At the PBEsol level, AgAsO2 (space group C2, #5) (remark: without LO-TO splitting) shows a highest-frequency Γ mode without LO–TO splitting of 741 cm^-1.
At the MACE-MPA-0 (machine-learned potential) level, MoTaTe4 (space group P-3m1, #164) (remark: doubtful: it includes the strain energy of another functional's geometry) shows a formation energy from the elements of -0.33 eV/atom.
At the r²SCAN+D3(BJ) level, Cu (space group Fm-3m, #225) shows a volume per atom of 11.3 Å^3/atom. In the lab, it shows a volume of 11.81 Å³/atom (diffraction).
At the vdW-DF-cx level, NbHfSTe3 (space group P3m1, #156) shows a volume per atom of 26.1 Å^3/atom.